(110) cubic BeCo2Si surface [Fm-3m, No. 225], 5.6 Å film | DFT (LDA) (remark: doubtful: it includes the strain energy of another functional's geometry) | E_surf 2.81 J/m^2
TiO2 [P63/mmc] | MACE-MPA-0 (machine-learned potential) | volume per atom 24.9 Å³/atom; vs lab value: TiO2 (P42/mnm): volume = 10.38 Å³/atom (diffraction)
hafnon (HfSiO4), (110) surface plane, 9.3 Å film | DFT (PBE) | computed VBM–CBM gap 4.51 eV; vs lab value: bulk HfSiO4 (amorphous): band gap = 6.0 eV
orthorhombic Zn5SSe3Te [Imm2, No. 44] | SevenNet-l3i5 (machine-learned potential) | enthalpy of formation -0.67 eV/atom
orthorhombic Na2S [Pnma, No. 62], substitutional Cd on the Na site (3-fold site), 1 in 16 | revPBE | largest local spin magnetic moment μ_spin 0.202 Bohr magnetons
(11-20) trigonal PtSeTe surface [P3m1, No. 156], 9.8 Å film | DFT (PBE) | mean NN distance 2.529 angstrom | z_max − z_min of the slab's atomic positions 8.050 angstrom | separation of the closest pair of atoms 2.434 angstrom
CrB [Cmcm] | PET-OMat-S (machine-learned potential) | enthalpy of formation -0.53 eV/atom; vs lab value: formation enthalpy = -75.4 kJ/mol (orthorhombic)
Pb5S4Se [R-3m], (11-20) surface, 8.4 Å film | DFT (PBEsol) | E_surf 0.36 J/m^2